Calculated properties

Crystal; Symmetry; Case; measured; Functional; Remark; Volume [Å3/atom]
NiCrAs; Pmm2; -; NiCrAs (P-62m): volume 13.09 Å³/atom (diffraction); PET-OMat-S (machine-learned potential); -; 13.5
Hg4CdZnS2Te4; P3m1; 1 + 1 superlattice; -; PET-MAD-S 1.6 (machine-learned potential); -; 31.0
Mo2S2TeSe; P3m1; 2 + 2 superlattice; -; PBE+D3(BJ); -; 19.3
Cu4O2SeS; P2; 1 + 1 superlattice; -; MACE-MPA-0 (machine-learned potential); doubtful; 14.7
GaAlP2; P-4m2; 2 + 2 superlattice; -; GFN1-xTB (tight binding); -; 22.0
CoFe2Mn; Pmmm; -; -; vdW-DF-cx; -; 10.9
Co2Rh2Ru2TiTa; Pmmm; 2 + 2 superlattice; -; SevenNet-0 (machine-learned potential); -; 13.8
Pb3CdS4; R-3m; -; -; DFT-PBEsol; -; 24.1